{"formula": "RbFeO(SO4)", "sg": "#29", "xc": "r2SCAN", "largest atomic magnetic moment [μ_B]": 3.49, "magnetization [T]": 0.00, "ferromagnetic stabilization energy relative to the lowest competing magnetic order [meV per magnetic atom]": -358}
{"formula": "K2NiAs2", "sg": "#63", "observed": "volume = 26.32 Å³/atom (diffraction)", "xc": "PBE", "V/N [Å^3/atom]": 27}